A Bi<sub>Sn</sub> center in HfCuSn in I4/mmm, #139 (on 1 of 10 sublattice sites) was studied in PBEsol, where its density of states within about 0.4 eV of the Fermi level equals 0.347 states/eV per atom.

Within HSE06, Mn substituting for Si (site 2 of 3) in Nb5Si3 in Fmmm (1 in 12) is found to have a density of states within about 0.4 eV of the Fermi level of 0.291 states/eV per atom, a spin polarisation near the Fermi level of -7.16 %, a net spin moment of the cell of 4.316 μB and a largest spin moment on one atom of 3.826 μB.

Within HSE06, CaScTiPt<sub>2</sub>(100) in I-4m2, #119 (6.6-Å-thick slab) is found to have a calculated band gap of 0.00 eV.

A neutral V<sub>Se</sub> center in Mo<sub>2</sub>S<sub>2</sub>SeTe in P-6m2, #187 (36 atoms/cell) was studied in optB88-vdW, where its net spin moment of the cell equals 0.095 μB and its largest spin moment on one atom equals 0.026 μB.

Within r2SCAN, an Al<sub>Co</sub> center in α′-CoFe (on 1 of 16 sublattice sites) (remark: doubtful: it includes the strain energy of another functional's geometry) is found to have a substitution energy of 0.48 eV.

Within optB86b-vdW, Fe<sub>2</sub>P<sub>2</sub>O<sub>7</sub> in C2/m, #12 (remark: doubtful: the cells may differ in a second way, such as a distortion that only some of them made, so their differences needn't come from the stated change) is found to have a calculated widest gap near the Fermi level of 0.492 eV and a calculated gap between filled and empty levels of 0.297 eV.

Nb<sub>8</sub>Sn in I4/mmm, #139 was studied in HSE06, where its calculated band gap equals 0.00 eV.

Ti substituting for Sc (site 1 of 2) in Sc2Se3 in C2/c (1 in 12) was studied in HSE06 (remark: doubtful), where its calculated widest gap near the Fermi level equals 1.394 eV. When undoped Sc2Se3 (Fddd) is measured, the band gap is 2.13 eV.

MnNi<sub>3</sub>(0001) in P6<sub>3</sub>/mmc, #194 (6.1-Å-thick slab) was studied in HSE06, where its magnetic moment equals 1.63 μB/atom.

Within r2SCAN, a Zr<sub>Te</sub> center in alpha-TeO<sub>2</sub> (on 1 of 8 sublattice sites) is found to have a calculated widest gap near the Fermi level of 3.183 eV and a calculated gap between filled and empty levels of 3.183 eV. Measurements on TeO2 (P41212) find an optical gap of 3.69 eV (from a Tauc plot for an indirect gap, at room temperature, by diffuse reflectance, on a powder).

Within rSCAN, RhAsP in P2<sub>1</sub>, #4 (remark: doubtful) is found to have a hole mass (harmonic mean over directions) of 0.489 m_e.

PdPt<sub>3</sub>Ge<sub>2</sub> in Pmc2<sub>1</sub>, #26 was studied in optB88-vdW, where its density of states within about 0.4 eV of the Fermi level equals 0.242 states/eV per atom.